compound & space group & system & measured & method & average volume per atom [A^3/atom] \\
\hline
CrB-type YSi & - & - & - & PET-OMAD-S (machine-learned potential) & 21.0 \\
cubic ordered Ge$_{0.5}$Si$_{2.5}$N$_{4}$ & F$\bar{4}$3m & - & - & GFN1-xTB (tight binding) & 9.2 \\
hexagonal AgLaO$_{2}$ (silver lanthanum oxide) & P6$_{3}$/mmc & - & - & GGA-PBEsol & 15.5 \\
rhombohedral CaRaSeTe & R3m & - & - & AM05 & 35.1 \\
trigonal Al$_{2}$Ga$_{2}$N$_{3}$P & P3m1 & +0.8% biaxial strain parallel to (0001) & - & r²SCAN & 12.9 \\
trigonal SiSe$_{2}$ & P$\bar{3}$m1 & - & SiSe2 (Ibam): volume = 28.28 Å³/atom (diffraction) & r2SCAN+D3(BJ) & 21.5 \\
trigonal Rh$_{2}$In$_{3}$ intermetallic & P$\bar{3}$m1 & - & - & LDA & 18.4 \\
tetragonal ZrVLi intermetallic & P4/nmm & external pressure of 2.5 GPa & - & LDA & 16.8 \\
trigonal MoNbSe$_{3}$Te & P3m1 & - & - & rVV10 & 23.4 \\
cubic AuSnSb (gold tin antimonide) & F$\bar{4}$3m & - & - & HSE & 26.0 \\
orthorhombic MgY$_{2}$Co$_{2}$ intermetallic & Immm & external pressure of 1.5 GPa & - & r2SCAN+SOC & 19.2 \\
Zr5TaAu2 & P-4m2 & - & - & GGA-PBEsol & 19.6 \\
tetragonal CoNi$_{2}$Ga$_{3}$ intermetallic & P4/mmm & external pressure of 8 GPa & - & r2SCAN+rVV10 & 11.2 \\
orthorhombic Zn$_{2}$HfO$_{4}$ (zinc hafnium oxide) & Imma & - & - & GGA-PBEsol & 11.7 \\
rhombohedral Pt$_{2}$Ag$_{3}$ intermetallic & R$\bar{3}$m & - & - & EAM (force field) & 15.6 \\
rhombohedral NaNO$_{3}$ & R32 & - & NaNO3 (R-3c): volume = 12.48 Å³/atom (293 K, diffraction) & HSE & 13.1 \\